SiH2Cl adsorbed on Ni/Si-terminated NiSi(111) precovered with 1.7 CH2CHCH2 per nm², 1.16 nm² cell; RPBE//rev-vdW-DF2 (remark: the same calculation in rev-vdW-DF2 missed its lab check on clean surfaces); formation energy (against SiH4(g), HCl(g) and H2(g)) -1.15 eV; change in adsorption energy from the clean surface (positive if weaker) 0.03 eV
tetragonal Ca5Si3 in I4/mcm, tetragonal; r2SCAN (remark: the structure isn't fully relaxed); lattice constant a 7.642 Å; lattice constant c 14.754 Å [measured: a = 7.649, c = 14.835 Å]
H-Si(110) surface with each top Si atom singly terminated, etch step (*Si)(*SiH)2SiH + HCl(g) → (*SiH)2SiHCl + *SiH (HCl breaking the Si-Si back bond), periodic slab with a lateral area of 1.25 nm²; rev-vdW-DF2//r2SCAN+rVV10 (remark: not checked against measurements); adsorption energy before reaction (negative if bound) -0.15 eV; reaction energy (from the separated reactants to the product) -0.39 eV
amorphous SiO2 with 4.1 OH/nm², reaction O-H* + Hf(NMe2)4 → O-Hf(NMe2)3* + HNMe2 (Hf(NMe2)4 = tetrakis(dimethylamido)hafnium) at a full inhibitor layer of butylphosphonic acid (bound by BuPO3H2 + OH* → PC4H10O3* + H2O; 3.4 per nm²), cell footprint 1.45 nm², gas pressure set to 10 Pa; transition-state theory on rev-vdW-DF2//r2SCAN+rVV10 (remark: not checked against measurements; from a constrained structure, not a true saddle; one patch of a glass that a learned potential made; the final products' energy is unknown; the slab has a lower form; with estimated vibrations); log10 of the net rate per site in s⁻¹, ignoring competing reactions (150 °C) -57.1; log10 of the net rate per site in s⁻¹, ignoring competing reactions (250 °C) -47.3; log10 of the net rate per site in s⁻¹, ignoring competing reactions (350 °C) -40.5